According to PBEsol, Al2AsSb (space group R3m) has a hole eff. mass (directional harmonic avg.) of 0.216 mₑ, a polycrystalline shear modulus in the Voigt-Reuss-Hill approximation of 32.69 GPa, a VRH-averaged elastic modulus E of 83.18 GPa, an elastic stiffness constant C11 of 109.4 GPa and an elastic stiffness constant C12 of 37.99 GPa.

At the r2SCAN level, ZnBi2SnO6 (space group R3) shows a computed electronic band gap of 3.47 eV.

At the PBEsol level, hexagonal close-packed Re shows an average DOS within approximately ±0.2 eV of the Fermi level of 0.788 states/eV per atom, a polycrystalline shear modulus in the Voigt-Reuss-Hill approximation of 190.2 GPa, a VRH-averaged elastic modulus E of 491.4 GPa, an elastic stiffness constant C11 of 656.5 GPa, an elastic stiffness constant C12 of 285.9 GPa and an elastic stiffness constant C13 of 234.1 GPa. Experiment gives it a shear modulus of 181 GPa (hcp), a Young's modulus of 470 GPa (hcp), a C11 of 644.5 GPa (hexagonal, single crystal, 293 K, ultrasonic), a C12 of 270 GPa (single crystal, 300 K) and a C13 of 206 GPa (single crystal, 298 K).

At the LDA level, trigonal Pt₂NbS₂Te₄ (space group #156) ((0001)-plane biaxial strain: +2%) shows an average DOS within approximately ±0.2 eV of the Fermi level of 0.608 states/eV per atom.

According to PBEsol, VTiSiN (space group R3m) (at 1.5 GPa) has a volume per atom of 11.6 Å^3/atom.

According to PET-MAD-S 1.6 (machine-learned potential), hexagonal AlNb₆SiC₄ (space group #187) has an enthalpy of formation of -0.65 eV atom⁻¹.

At the PBEsol level, monoclinic ordered PbGe₀.₅Si₂.₅ (space group #8) shows a volume per atom of 24.4 Å^3/atom.

According to PET-OMat-S (machine-learned potential), rhombohedral SbTe₃ (space group #160) has a volume per atom of 32.4 Å^3/atom.

At the SCAN level, a 2D form of ordered W₀.₅Mo₀.₅Se₂ (under an in-plane biaxial strain of -2%) shows a valence band maximum below the vacuum level of 5.33 eV.

According to GW (G₀W₀@PBE), cubic Na₃OBr (space group #221) has a computed electronic band gap of 3.26 eV.

At the HSE06 level, tetragonal VTiO₄ (space group #119) (Pmn2₁ symmetry before optimization) shows a maximum site-projected spin moment of 0.869 μ_B.

At the PBEsol level, Ni3Sn4 (space group C2/m) shows a volume per atom of 17.5 Å^3/atom. In the lab, Ni3Sn4 (C2/m) shows a volume of 17.86 Å³/atom (diffraction).

At the PBEsol level, anatase-type ZrO₂ ((001)-plane biaxial strain: -1.5%) shows a static k value of 14.3. As measured, unstrained ZrO2 (phase not stated) has a static permittivity of 25 (approximate value).

At the AM05 level, monoclinic Sn₃NbS₄Se₄ (space group #6) shows an average DOS within approximately ±0.4 eV of the Fermi level of 0.325 states/eV per atom.

According to LDA, a 2D form of HgI₂ (remark: doubtful) has a hole eff. mass (directional harmonic avg.) of 0.817 mₑ.

At the HSE06@PBE level, trigonal ordered GaTe₀.₂₅Se₀.₇₅ (space group #156) ((0001)-plane biaxial strain: +0.8%) shows a computed electronic band gap of 0.90 eV.

According to LDA, trigonal Sn₂HfS₂Se₄ (space group #156) has a hole eff. mass (directional harmonic avg.) of 0.268 mₑ.

According to PET-OMAD-S (machine-learned potential), tetragonal ZrSi₅N₈ (space group #82) (-0.8% strain applied along the [100] axis) has an energy difference ΔE with respect to the unstrained lattice of 0.054 meV/atom and a uniaxial stress σ (positive in tension) of -0.324 GPa.

At the PET-OMAD-S+D3(BJ) (machine-learned potential) level, tetragonal CdCaF₄ (space group #123) ((100)-plane biaxial strain: -1.6%) shows a lowest zone-center optical phonon frequency (negative if imaginary) of 133.8 cm^-1.

At the Stillinger-Weber (force field) level, Cd3Hg2S4Se (space group R3m) (remark: without LO-TO splitting) shows a highest Γ-point phonon frequency of 374 cm^-1.

At the r2SCAN level, LaMnZn2 (space group P4/mmm) (-2.25% biaxial strain in the (001) plane) shows an average DOS within approximately ±0.2 eV of the Fermi level of 0.645 states/eV per atom, a mean Fermi speed of 4.658 10⁵ m/s, a spin polarisation near the Fermi level of -1.06 % and a maximum site-projected spin moment of 3.740 μ_B.

According to PBE, cubic Ti₄CuLiS₈ (space group #216) (-2% strain applied along the [111] axis) has an energy difference ΔE with respect to the unstrained lattice of 2.027 meV/atom and a uniaxial stress σ (positive in tension) of -1.786 GPa.

According to HSE06, Mg2Zn3Se5 (space group R3m) has a computed electronic band gap of 2.54 eV.

At the PET-OMat-S (machine-learned potential) level, wurtzite GaP shows a lowest zone-center optical phonon frequency (negative if imaginary) of 69.79 cm^-1.

According to PBEsol, alpha-CsSnI3 (space group Pm-3m) (+0.8% uniaxial strain along [001]) (remark: doubtful: the gap is so narrow that the bands may be crossed or inverted) has a computed electronic band gap of 0.11 eV.

At the PET-OMAD-S (machine-learned potential) level, cubic GaSc₃Si (space group #221) shows a bulk modulus B0 of 60 GPa.

At the PBE level, θ-Al₂O₃ (space group #12) (biaxially strained by +1.6% in the (001) plane, cell otherwise fixed) shows a me* of 0.36 mₑ.

According to PBEsol, orthorhombic Li₂SO₄ (space group #70) has a volumetric mass density of 2.609 g/cc, an average nearest-neighbor distance ⟨dNN⟩ of 1.631 Å, a lattice constant a of 5.585 Å, a lattice constant b of 9.231 Å, a lattice constant c of 10.86 Å and an average Li-site bond length (6 nearest neighbors) of 2.190 Å. Measurements on Li2SO4 (monoclinic, P21/c) find a density of 2.22 g/cm³.

At the TPSS level, cubic WP (space group #216) shows an average DOS within approximately ±0.2 eV of the Fermi level of 1.379 states/eV per atom and a mean Fermi speed of 3.512 10⁵ m/s.

At the MACE-MPA-0 (machine-learned potential) level, TaW2N3 (space group P-62c) (-1.2% biaxial strain in the (0001) plane) shows a volume per atom of 10.0 Å^3/atom.

At the MACE-MPA-0 (machine-learned potential) level, tetragonal ordered Ca₀.₅Sr₀.₅NbO₃ (space group #123) shows an enthalpy of formation of -2.86 eV atom⁻¹.

At the PBEsol level, orthorhombic VGaO₄ (space group #65) (at 5 GPa) shows a lattice constant a of 6.245 Å, a lattice constant b of 6.494 Å, a lattice constant c of 2.841 Å, a volumetric mass density of 5.323 g/cc, an average nearest-neighbor distance ⟨dNN⟩ of 1.862 Å and a shortest O nearest-neighbour distance of 1.838 Å.